r2SCAN run on CsRbZnSe (F-43m) finished: density = 4.034 g/cm³, mean distance to the nearest neighbour = 3.647 Å, lattice constant a = 8.421 Å, mean distance from the Se site to its 8 nearest neighbours = 3.647 Å
r2SCAN run on Pt3Ru3GeSi2 (P-62m, No. 189) finished: density = 13.11 g/cm³, mean distance to the nearest neighbour = 2.410 Å, lattice constant a = 6.181 Å, lattice constant c = 3.896 Å, mean distance from the Ru site to its 11 nearest neighbours = 2.798 Å
r2SCAN+D3(BJ) run on Ti3S2Se4 (P-3m1, No. 164) finished: density = 4.616 g/cm³, mean distance to the nearest neighbour = 2.486 Å, lattice constant a = 3.488 Å, lattice constant c = 17.87 Å, mean distance from the Ti site to its 6 nearest neighbours = 2.502 Å
HSE06 run on Pb4GeTe5 (I4/mmm, No. 139) finished: density = 7.714 g/cm³, mean distance to the nearest neighbour = 3.136 Å, lattice constant a = 4.546 Å, lattice constant c = 32.08 Å, mean distance from the Ge site to its 6 nearest neighbours = 3.148 Å
r2SCAN run on PtCuZn (I4mm, No. 107) finished: density = 13.52 g/cm³, mean distance to the nearest neighbour = 2.543 Å, lattice constant a = 2.921 Å, lattice constant c = 9.328 Å, mean distance from the Cu site to its 12 nearest neighbours = 2.688 Å
PBEsol run on YNi2Si2 (I4/mmm, No. 139) finished: density = 5.987 g/cm³, mean distance to the nearest neighbour = 2.428 Å, lattice constant a = 3.925 Å, lattice constant c = 9.448 Å, mean distance from the Y site to its 16 nearest neighbours = 3.048 Å [measured: a = 3.963, c = 9.544 Å (powder X-ray diffraction)]
r2SCAN run on CaScAu2Ga2 (P-3m1, No. 164) finished: density = 8.505 g/cm³, mean distance to the nearest neighbour = 2.761 Å, lattice constant a = 4.473 Å, lattice constant c = 6.968 Å, mean distance from the Ca site to its 14 nearest neighbours = 3.311 Å
r2SCAN run on BaGa2 (I41/amd, No. 141) finished: density = 5.356 g/cm³, mean distance to the nearest neighbour = 2.943 Å, lattice constant a = 4.649 Å, lattice constant c = 15.88 Å, mean distance from the Ga site to its 3 nearest neighbours = 2.666 Å
r2SCAN run on magnesium telluride (F-43m, No. 216), (001) biaxial strain, ε = +0.8% finished: density = 3.722 g/cm³, mean distance to the nearest neighbour = 2.803 Å, shortest distance from Mg to its first shell of neighbours = 2.803 Å, longest distance from Mg to its first shell of neighbours = 2.803 Å, strain normal to the (001) plane = -1.134 % [measured: unstrained MgTe (wurtzite, P63mc): density 3.85 g/cm³]
r2SCAN run on TiTaNb2 (F-43m) finished: density = 9.694 g/cm³, mean distance to the nearest neighbour = 2.847 Å, lattice constant a = 6.574 Å, mean distance from the Nb site to its 8 nearest neighbours = 2.847 Å
r2SCAN run on Ti2Ag2InGa (P-6m2, No. 187) finished: density = 7.839 g/cm³, mean distance to the nearest neighbour = 2.692 Å, lattice constant a = 4.558 Å, lattice constant c = 5.840 Å, mean distance from the Ag site to its 11 nearest neighbours = 2.890 Å
r2SCAN run on AgCoSe2 (I-42d, No. 122) finished: density = 5.892 g/cm³, mean distance to the nearest neighbour = 2.396 Å, lattice constant a = 5.841 Å, lattice constant c = 10.73 Å, mean distance from the Co site to its 4 nearest neighbours = 2.320 Å
r2SCAN run on ordered TaSi0.5Ge0.5 (Cmmm, No. 65) finished: density = 11.91 g/cm³, mean distance to the nearest neighbour = 2.584 Å, lattice constant a = 3.581 Å, lattice constant b = 4.744 Å, lattice constant c = 7.592 Å, mean distance from the Ta site to its 12 nearest neighbours = 2.873 Å
r2SCAN run on Zr3As (Pm-3n, No. 223) finished: density = 7.134 g/cm³, mean distance to the nearest neighbour = 2.808 Å, lattice constant a = 5.454 Å, mean distance from the Zr site to its 14 nearest neighbours = 3.169 Å
r2SCAN run on Ir2RhNi (I-4m2, No. 119) finished: density = 17.16 g/cm³, mean distance to the nearest neighbour = 2.644 Å, lattice constant a = 3.739 Å, lattice constant c = 7.561 Å, mean distance from the Rh site to its 12 nearest neighbours = 2.653 Å
PBEsol run on MgGe5 (P-62m, No. 189) finished: density = 5.823 g/cm³, mean distance to the nearest neighbour = 2.938 Å, lattice constant a = 5.098 Å, lattice constant c = 4.909 Å, mean distance from the Ge site to its 12 nearest neighbours = 2.965 Å
r2SCAN run on Mg2AlGaAs2O2 (Pc, No. 7) finished: density = 4.055 g/cm³, mean distance to the nearest neighbour = 2.066 Å, lattice constant a = 5.998 Å, lattice constant b = 7.144 Å, lattice constant c = 6.252 Å, β of the conventional cell = 90.07 °
r2SCAN run on Zr2ZnC (P63/mmc, No. 194) finished: density = 6.314 g/cm³, mean distance to the nearest neighbour = 2.476 Å, lattice constant a = 3.313 Å, lattice constant c = 14.38 Å, mean distance from the Zn site to its 12 nearest neighbours = 3.159 Å
r2SCAN run on CdMgZnS3 (Cc, No. 9) finished: density = 3.685 g/cm³, mean distance to the nearest neighbour = 2.391 Å, lattice constant a = 6.894 Å, lattice constant b = 12.00 Å, lattice constant c = 6.865 Å, β of the conventional cell = 108.8 °
r2SCAN run on Ca2Mg2Si3Ge3 (Pm, No. 6) finished: density = 3.099 g/cm³, mean distance to the nearest neighbour = 2.561 Å, lattice constant a = 6.747 Å, lattice constant b = 4.185 Å, lattice constant c = 8.177 Å, β of the conventional cell = 90.28 °
rVV10 run on PbSTe (P63mc, No. 186) finished: density = 6.975 g/cm³, mean distance to the nearest neighbour = 2.983 Å, lattice constant a = 4.198 Å, lattice constant c = 11.44 Å, mean distance from the Pb site to its 6 nearest neighbours = 3.043 Å
r2SCAN run on Ta3W2Ru (P3m1, No. 156) finished: density = 17.06 g/cm³, mean distance to the nearest neighbour = 2.727 Å, lattice constant a = 4.550 Å, lattice constant c = 5.493 Å, mean distance from the Ru site to its 8 nearest neighbours = 2.771 Å
r2SCAN run on ScAgIn (Amm2) finished: density = 7.103 g/cm³, mean distance to the nearest neighbour = 2.878 Å, lattice constant a = 3.228 Å, lattice constant b = 4.729 Å, lattice constant c = 8.198 Å, mean distance from the In site to its 10 nearest neighbours = 3.046 Å
r2SCAN run on Ti2CuPdAl2 (C2/m, No. 12) finished: density = 5.861 g/cm³, mean distance to the nearest neighbour = 2.633 Å, lattice constant a = 8.568 Å, lattice constant b = 5.121 Å, lattice constant c = 5.073 Å, β of the conventional cell = 125.5 °
r2SCAN run on GaAl2AsBi2 (P3m1, No. 156) finished: density = 5.897 g/cm³, mean distance to the nearest neighbour = 2.615 Å, lattice constant a = 4.325 Å, lattice constant c = 21.44 Å, mean distance from the Bi site to its 4 nearest neighbours = 2.709 Å
r2SCAN run on NiAs-type beryllium telluride (P63/mmc, No. 194) finished: density = 5.843 g/cm³, mean distance to the nearest neighbour = 2.689 Å, lattice constant a = 3.855 Å, lattice constant c = 6.035 Å, shortest distance from Be to another atom = 2.689 Å [measured: BeTe (zincblende, F-43m): density 5.09 g/cm³ (calculated (X-ray) density)]
r2SCAN run on ZrTiVN3 (P312, No. 149) finished: density = 6.091 g/cm³, mean distance to the nearest neighbour = 2.161 Å, lattice constant a = 5.224 Å, lattice constant c = 5.354 Å, mean distance from the V site to its 6 nearest neighbours = 2.196 Å
PBEsol run on Rb4TlBr5 (I4, No. 79) finished: density = 4.028 g/cm³, mean distance to the nearest neighbour = 3.347 Å, lattice constant a = 10.72 Å, lattice constant c = 6.779 Å, mean distance from Rb to its 6 nearest neighbours = 3.403 Å
r2SCAN run on LiAuGe2 (P-6m2) finished: density = 4.370 g/cm³, mean distance to the nearest neighbour = 2.395 Å, lattice constant a = 4.714 Å, lattice constant c = 6.892 Å, mean distance from the Ge site to its first shell of neighbours = 2.139 Å
r2SCAN run on YAlAs2 (P3m1, No. 156) finished: density = 3.914 g/cm³, mean distance to the nearest neighbour = 2.541 Å, lattice constant a = 4.252 Å, lattice constant c = 7.201 Å, mean distance from the As site to its first shell of neighbours = 2.536 Å
r2SCAN run on In5Ga2As7 (R3m, No. 160) finished: density = 5.465 g/cm³, mean distance to the nearest neighbour = 2.566 Å, lattice constant a = 4.232 Å, lattice constant c = 72.74 Å, mean distance from the As site to its 4 nearest neighbours = 2.595 Å
r2SCAN run on Ni4MgIn5Sn2 (P-42m) finished: density = 7.626 g/cm³, mean distance to the nearest neighbour = 2.651 Å, lattice constant a = 6.153 Å, lattice constant c = 6.157 Å, mean distance from Mg to its 4 nearest neighbours = 2.709 Å, mean distance from Sn to its 4 nearest neighbours = 2.635 Å